First-principles data

Task: estimate the r2SCAN0 result for beta-K3AlF6 (space group I4/m).
Answer: computed band gap 10.2 eV

Task: estimate the DFT-PBEsol result for B2 CdTm.
Answer: isotropic shear modulus 30.8 GPa, E_iso 80.5 GPa, isotropic Poisson's ratio 0.306, stiffness matrix element C11 88.9 GPa, stiffness matrix element C12 59.1 GPa and stiffness matrix element C13 59.1 GPa

Task: estimate the BEEF-vdW result for titanium dibromide (TiBr2) (space group P-3m1).
Answer: unit cell dimension a 3.856 Å and lattice constant c 6.673 Å
When it is measured, a = 3.629, c = 6.492 Å (CdI2 type).

Task: estimate the DFT (LDA) result for monoclinic nickel tungstate.
Answer: unit cell dimension a 4.450 Å, b-axis lattice constant 5.541 Å, lattice constant c 4.848 Å and β 89.83 deg
Experiment gives it a = 4.599, b = 5.661, c = 4.907 Å (powder, on the paper's own axes).

Task: estimate the BLYP result for lanthanum nickel carbide (LaNiC2) (space group Amm2).
Answer: sound velocity, longitudinal 5.71 km/s, speed of sound (shear) 3.25 km/s and characteristic Debye temperature Θ 436 K
Experimentally, it has a Debye temperature of 450 K (orthorhombic Amm2, ceramic, calorimetric, specific heat).

Task: estimate the DFT-PBEsol result for beryllonite (sodium beryllium phosphate).
Answer: atomic volume 11 Å3/atom
As measured, it has a volume of 10.74 Å³/atom (diffraction).

Task: estimate the revPBE+D3 result for Cu3KS2 (space group C2/m).
Answer: formation enthalpy -0.4 eV per atom

Task: estimate the PET-OMATPES (a learned potential that was trained on r2SCAN), at its own relaxed structure and not DFT's result for B2 nitinol.
Answer: formation enthalpy -0.3 eV per atom
Measurements on TiNi (Pm-3m) find a formation enthalpy of -67 kJ/mol, or -0.347 eV/atom (B2).

Task: estimate the DFT (LDA) result for FeB-type PtY.
Answer: unit cell dimension a 6.880 Å, b-axis lattice constant 4.443 Å and lattice constant c 5.455 Å

Task: estimate the vdW-DF3-opt2 result for stannite CZTSe.
Answer: unit cell dimension a 5.717 Å and lattice constant c 11.442 Å
Experimentally, it has a = 5.681, c = 11.34 Å (stannite, 300 K).

Task: estimate the BLYP result for Co3LuB2 (space group P6/mmm).
Answer: sound velocity, longitudinal 6.06 km/s, speed of sound (shear) 3.45 km/s and characteristic Debye temperature Θ 512 K
When it is measured, the Debye temperature is 476 K (calorimetric, specific heat).

Task: estimate the r2SCAN+rVV10 result for GdIr2 (space group Fd-3m).
Answer: unit cell dimension a 7.538 Å
As measured, it has a = 7.55 Å (C15 Cu2Mg type).

Task: estimate the RPBE result for LiSAF (LiSrAlF6) (space group P-31c).
Answer: isotropic shear modulus 27.3 GPa, E_iso 69.7 GPa, isotropic Poisson's ratio 0.275, stiffness matrix element C11 86.9 GPa, stiffness matrix element C12 30.5 GPa and stiffness matrix element C13 35.6 GPa
In the lab, it shows a Young's modulus of 109 GPa (trigonal, 300 K).

Q: What does DFT-HSE06 give for xenotime holmium phosphate (remark: the highest polar mode's)?
A: The νTO(Γ) is 1076 1/cm.

Task: estimate the DFT-HSE06 result for Ba2YInSe5 (space group Cmc21).
Answer: computed band gap 2.1 eV
In the lab, it shows a band gap of 2.31 eV (powder, diffuse reflectance).

Task: estimate the revPBE result for γ′-Ni3Al (space group Pm-3m).
Answer: atomic volume 12 Å3/atom

Task: estimate the revPBE result for zinc-blende InAs (space group F-43m).
Answer: stiffness matrix element C33 66.7 GPa, stiffness matrix element C44 32.5 GPa and stiffness matrix element C66 32.5 GPa
In the lab, it shows a C44 of 39.59 GPa.

Q: What does DFT-PBE give for potassium triborate (KB3O5) (space group P21/c)?
A: The formation enthalpy is -2.4 eV per atom.
Measurements on K2B6O10 (phase not stated) find a formation enthalpy of -1107.4 kcal/mol (polycrystal, 298 K, solution calorimetry).

Q: What does DFT-r2SCAN give for Pd3Li2B (space group P4332)?
A: The formation enthalpy is -0.4 eV per atom.

Task: estimate the r2SCAN+rVV10 result for Bi2Mo2O9 (space group P21/c).
Answer: highest Γ phonon frequency (with NAC) 922 1/cm

Task: estimate the r2SCAN+rVV10 result for HgGdCsSe3 (space group Cmcm).
Answer: formation enthalpy -1.4 eV per atom

Task: estimate the LAK result for CdCs2Ge3Se8 (space group P212121).
Answer: formation enthalpy -0.8 eV per atom

Q: What does DFT-PBE give for hexagonal lanthanum oxysulfide?
A: The formation enthalpy is -3.2 eV per atom.
Measurements on it find a formation enthalpy of -1724 kJ/mol (powder, average of compiled experimental values).

Task: estimate the revPBE+D3 result for Th3P4-type La3S4.
Answer: stiffness matrix element C33 137 GPa, stiffness matrix element C44 35.8 GPa and stiffness matrix element C66 35.8 GPa

Q: What does revPBE give for cubic boron arsenide (space group F-43m)?
A: The νTO(Γ) is 672 1/cm.
In the lab, it shows a zone-centre TO phonon of 695 cm⁻¹ (zinc blende, Raman scattering).

Q: What does DFT (LDA) give for Cu2SnS3 (space group Cc) (remark: without LO-TO splitting)?
A: The highest-frequency Γ mode without LO–TO splitting is 356 1/cm.

Task: estimate the DFT-r2SCAN result for Pb3BiP3O12 (space group Cc).
Answer: computed minimum vertical gap between the valence and conduction bands 4.31 eV

Task: estimate the PBE0 result for tetragonal Mo5Si3 (space group I4/mcm).
Answer: atomic volume 14 Å3/atom
Measurements on it find a volume of 14.17 Å³/atom (diffraction).

Task: estimate the HSEsol result for yttrium orthovanadate (YVO4) (space group I41/amd).
Answer: computed minimum vertical gap between the valence and conduction bands 4.58 eV
In the lab, it shows a band gap of 3.8 eV.

Task: estimate the optB88-vdW result for potassium fluoride (KF) (space group Fm-3m).
Answer: computed minimum vertical gap between the valence and conduction bands 6.23 eV
Experimentally, it has an optical gap of 9.8 eV (lowest absorption peak).

Q: What does optB86b-vdW give for α-thorium dicarbide (space group C2/c)?
A: The atomic volume is 15 Å3/atom.
Experimentally, it has a volume of 14.69 Å³/atom (diffraction).

Q: What does PBE0 give for andradite (Fe2Ca3Si3O12)?
A: The spin magnetic moment of Fe is 4.10 μB.